Simulation summary

Task: estimate the DFT (r2SCAN) result for ordered Ge2.5Si0.5N4 (I-4).
Answer: lattice constant a 6.770 Å and lattice constant c 6.713 Å

Q: What does DFT (PBE) give for L12 La3In?
A: The lattice constant a is 5.078 Å, the density is 6.740 g/cm³, the mean distance to the nearest neighbour is 3.591 Å and the shortest distance between two atoms is 3.591 Å.
Experiment gives it a = 5.085 Å (diffraction).

Task: estimate the DFT (PBE) result for TaSi2C2Sn (P3m1).
Answer: lattice constant a 3.100 Å, lattice constant c 10.44 Å, density 7.262 g/cm³, mean distance to the nearest neighbour 2.073 Å and shortest distance between two atoms 1.875 Å

Q: What does DFT (PBEsol) give for a F dopant on an O site in rutile germanium dioxide (P4_2/mnm) (25% F-doped, under -1.6% (001) epitaxial strain)?
A: The lattice constant a is 4.359 Å, the lattice constant c is 3.223 Å, the mean distance from the doped site to its 3 nearest neighbours is 2.060 Å and the change in volume per atom is 10.54 %.

Q: What does DFT (PBEsol) give for TiS2 (I-42d)?
A: The lattice constant a is 5.371 Å, the lattice constant c is 9.973 Å, the density is 2.585 g/cm³, the mean distance to the nearest neighbour is 2.262 Å and the shortest distance between two atoms is 2.262 Å.
As measured, TiS2 (hexagonal, P-3m1) has a density of 3.22 g/cm³.

Task: estimate the rev-vdW-DF2 result for a Sb dopant on a Hf site (next to 6 Se) in HfSeTe (P-6m2) (12.5% Sb-doped, under -0.5% (0001) epitaxial strain).
Answer: lattice constant a 3.724 Å, lattice constant c 13.49 Å, mean distance from the doped site to its 6 nearest neighbours 2.856 Å and change in volume per atom -0.451 %

Q: What does DFT (r2SCAN) give for P substituting for Se (next to 3 Ti) in a sheet of TaTi2Se6 (16.7% P)?
A: The lattice constant a is 3.534 Å, the lattice constant b is 18.50 Å, the height between the outermost atoms is 3.122 Å, the mean distance from the doped site to its 3 nearest neighbours is 2.401 Å and the change in area per atom is 0.036 %.

Q: What does DFT (PBE) give for a S dopant on a Br site in rocksalt sodium bromide (substitution level 1/16)?
A: The lattice constant a is 6.020 Å, the mean distance from the doped site to its 6 nearest neighbours is 2.961 Å and the change in volume per atom is -0.575 %.

Task: estimate the DFT (PBE) result for a Ge dopant on a P site (site 5 of 5) in Ga7P5As2 (Cm) (substitution level 1/15).
Answer: lattice constant a 6.843 Å, lattice constant b 3.950 Å, lattice constant c 22.67 Å, mean distance from the doped site to its 4 nearest neighbours 2.440 Å and change in volume per atom 0.655 %

Q: What does DFT (PBEsol) give for a C dopant on a N site in LaN3O6 (R3m) (with 6.67% carbon)?
A: The lattice constant a is 10.51 Å, the lattice constant c is 4.254 Å, the mean distance from the doped site to its 2 nearest neighbours is 1.162 Å and the change in volume per atom is 0.529 %.

Task: estimate the DFT (LDA) result for TiRu2IrO8 (Cmm2).
Answer: lattice constant a 6.329 Å, lattice constant b 6.381 Å and lattice constant c 6.057 Å

Q: What does DFT (r2SCAN) give for a Ta dopant on a Zr site in zirconium germanate (Pmn2_1) (substitution level 1/4)?
A: The lattice constant a is 3.072 Å, the lattice constant b is 9.340 Å, the lattice constant c is 4.626 Å, the mean distance from the doped site to its 6 nearest neighbours is 2.008 Å and the change in volume per atom is -0.439 %.

Q: What does DFT (PBE) give for ScCu2InO4 (P-3m1)?
A: The lattice constant a is 3.289 Å and the lattice constant c is 11.62 Å.

Task: estimate the DFT (PBE) result for In3AsP2 (P4mm).
Answer: lattice constant a 3.996 Å, lattice constant c 8.595 Å, density 5.823 g/cm³, mean distance to the nearest neighbour 2.617 Å and shortest distance between two atoms 2.382 Å

Q: What does DFT (PBE) give for a Ti dopant on a Nb site in TaNbO5 (Pm) (substitution level 1/4)?
A: The lattice constant a is 3.863 Å, the lattice constant b is 3.877 Å, the lattice constant c is 6.826 Å, the mean distance from the doped site to its 6 nearest neighbours is 2.001 Å and the change in volume per atom is -0.594 %.

Task: estimate the DFT (PBEsol) result for Mg substituting for Al (next to 3 As and 1 P) in Ga3Al3P2As4 (P3m1) (16.7% Mg).
Answer: lattice constant a 3.936 Å, lattice constant c 19.82 Å, mean distance from the doped site to its 4 nearest neighbours 2.590 Å and change in volume per atom 1.044 %

Task: estimate the DFT (r2SCAN) result for a Cl dopant on a Se site (next to 4 Pb and 2 Sn) in PbSn4Se5 (I4/mmm) (with 10% chlorine) (remark: doubtful: the k-mesh, or the interpolation on it, may be too coarse).
Answer: lattice constant a 4.279 Å, mean distance from the doped site to its 6 nearest neighbours 3.112 Å and change in volume per atom 0.944 %

Q: What does DFT (PBEsol) give for ordered Cd0.6Hg0.4Te (I-4m2)?
A: The lattice constant a is 4.620 Å, the lattice constant c is 32.38 Å, the density is 6.615 g/cm³, the mean distance to the nearest neighbour is 2.819 Å and the shortest distance between two atoms is 2.816 Å.

Q: What does DFT (PBE) give for Ta5Ge3 (Fmmm)?
A: The lattice constant a is 9.426 Å, the lattice constant b is 9.426 Å and the lattice constant c is 12.10 Å.

Q: What does DFT (r2SCAN) give for an As dopant on a Te site (site 4 of 5) in Cd5ZnSeTe5 (P3m1) (substitution level 1/15)?
A: The lattice constant a is 4.490 Å, the lattice constant c is 22.37 Å, the mean distance from the doped site to its 4 nearest neighbours is 2.588 Å and the change in volume per atom is -1.538 %.

Q: What does DFT (r2SCAN) give for a Nb dopant on a Mo site in wulfenite (lead molybdate) (I4_1/a) (substitution level 1/4)?
A: The lattice constant a is 5.424 Å, the lattice constant c is 11.85 Å, the mean distance from the doped site to its 4 nearest neighbours is 1.867 Å and the change in volume per atom is -2.902 %.

Task: estimate the DFT (PBE) result for MgZn3S3Se (R3m).
Answer: lattice constant a 3.946 Å, lattice constant c 38.69 Å, density 3.778 g/cm³, mean distance to the nearest neighbour 2.387 Å and shortest distance between two atoms 2.351 Å

Task: estimate the DFT (PBEsol) result for wurtzite indium nitride.
Answer: lattice constant a 3.537 Å, lattice constant c 5.714 Å, density 6.911 g/cm³, mean distance to the nearest neighbour 2.156 Å and mean distance from In to its 4 nearest neighbours 2.158 Å
Measurements on it find a = 3.54, c = 5.7 Å and a density of 6.81 g/cm³ (298 K).

Task: estimate the DFT (PBE) result for Ru2IrCo (P3m1).
Answer: lattice constant a 2.705 Å and lattice constant c 25.34 Å

Task: estimate the DFT (PBEsol) result for S substituting for N (site 4 of 8) in GeSi2N4 (Pm) (6.25% S).
Answer: lattice constant a 7.892 Å, lattice constant b 3.007 Å, lattice constant c 7.836 Å, mean distance from the doped site to its 3 nearest neighbours 2.155 Å and change in volume per atom 4.987 %

Q: What does DFT (r2SCAN) give for a Sn dopant on an As site (next to 1 Al and 3 In) in ordered In0.5Al0.5As (R3m) (with 25% tin)?
A: The lattice constant a is 4.152 Å, the lattice constant c is 21.57 Å, the mean distance from the doped site to its 4 nearest neighbours is 2.784 Å and the change in volume per atom is 5.053 %.

Task: estimate the DFT (r2SCAN) result for HfZrTi2N2 (Cmmm).
Answer: lattice constant a 7.009 Å, lattice constant b 7.588 Å and lattice constant c 6.317 Å

Q: What does DFT (PBEsol) give for a freestanding sheet of TaSn2S5Se?
A: The lattice constant a is 6.387 Å, the lattice constant b is 11.00 Å, the mean distance to the nearest neighbour is 2.483 Å, the height between the outermost atoms is 3.012 Å and the mean distance from Se to its 3 nearest neighbours is 2.685 Å.

Q: What does PBE+D3(BJ) give for Hf2ZrSe3Te3 (Cm)?
A: The lattice constant a is 14.46 Å, the lattice constant b is 3.765 Å, the lattice constant c is 9.143 Å, the density is 7.434 g/cm³, the mean distance to the nearest neighbour is 2.733 Å and the β of the conventional cell is 106.6 °.

Q: What does DFT (PBEsol) give for a Cu dopant on a Ni site (site 2 of 2) in Co2NiAg (P3m1) (with 25% copper)?
A: The lattice constant a is 2.581 Å, the lattice constant c is 16.90 Å, the mean distance from the doped site to its 12 nearest neighbours is 2.542 Å and the change in volume per atom is 0.786 %.

Q: What does DFT (PBEsol) give for a Mo dopant on a W site in a sheet of tungsten diselenide (substitution level 1/12)?
A: The lattice constant a is 3.270 Å, the height between the outermost atoms is 3.350 Å, the mean distance from the doped site to its 6 nearest neighbours is 2.520 Å and the change in area per atom is 0.002 %.

Task: estimate the DFT (PBEsol) result for C substituting for N (site 1 of 8) in Ge3Si3N8 (Pm) (6.25% C).
Answer: lattice constant a 7.903 Å, lattice constant b 3.000 Å, lattice constant c 7.937 Å, mean distance from the doped site to its 3 nearest neighbours 1.844 Å and change in volume per atom 1.376 %